Calculated properties

Within r2SCAN+rVV10, Tm$_2$SnS$_4$ (thulium tin sulfide) (Fd$\bar{3}$m, cubic) is found to have a heat of formation of -1.79 eV atom⁻¹.

The (010) surface of CsCaAlTe3 (Cmcm) was studied in r2SCAN+rVV10, where its surface energy per unit area equals 0.27 J/m2.

Mo$_2$Si (molybdenum silicide) (P4/nmm, tetragonal) was studied in GGA-PBEsol, where its average volume per atom equals 14.3 Å³ per atom.

A (113) slab of Ta$_3$Be$_2$Si (tantalum beryllium silicide) (Cmcm, orthorhombic) was studied in LDA, where its work function φ equals 4.87 eV.

Within HSE06, as a correction to r2SCAN, a (0001) slab of BaO (barium oxide) (P6$_3$/mmc, hexagonal) is found to have a HSE06 ionization potential of the most stable surface of 3.65 eV and a HSE06 electron affinity of 0.17 eV. As measured, BaO (Fm-3m) has an ionisation energy of 5 eV (photoemission threshold) and an electron affinity of 1 eV (single crystal, approximate value, optical).

Rh$_3$Ta$_4$O$_{12}$ (rhodium tantalum oxide) (Immm, orthorhombic) was studied in r²SCAN, where its shear modulus μ equals 63 GPa and its modulus of elasticity equals 175 GPa.

LiCa2ICl4 (P-1) was studied in HSE06, where its theoretical direct band gap equals 6.24 eV.

Within r²SCAN, NaRuO4 (I41/a) is found to have a first-step weight loss due to O$_2$ release of 8.5 %.

intermetallic KAu$_3$Ga$_4$ (P4/mmm, tetragonal) was studied in r²SCAN, where its shear modulus μ equals 15 GPa and its modulus of elasticity equals 43 GPa.

Within r²SCAN, intermetallic Ni$_6$Ag$_3$Zn$_2$In$_{13}$ (P3m1, trigonal) is found to have a heat of formation of -0.13 eV atom⁻¹.

Y2Se3 (R-3m) was studied in r2SCAN+rVV10, where its bulk elastic modulus equals 32 GPa.

Li$_6$Zr$_2$O$_7$ (lithium zirconium oxide) (C2/c, monoclinic) was studied in r²SCAN, where its average volume per atom equals 10.4 Å³ per atom. In the lab, it shows a volume of 10.46 Å³/atom (diffraction).

Within r²SCAN, Na$_4$IrO$_5$ (sodium iridium oxide) (I4, tetragonal) is found to have a shear modulus μ of 34 GPa and a modulus of elasticity of 83 GPa.

Within r²SCAN, intermetallic ZrPt (P4/nmm, tetragonal) is found to have an average volume per atom of 19.3 Å³ per atom. Measurements on ZrPt (Pm-3m) find a volume of 18.13 Å³/atom (diffraction).

CsLi11Ta2Sb2S16 (P-1) was studied in r2SCAN+rVV10, where its theoretical direct band gap equals 2.61 eV.

Rh$_2$CoGe (rhodium cobalt germanide) (Fm$\bar{3}$m, cubic) was studied in r²SCAN, where its average volume per atom equals 13.2 Å³ per atom.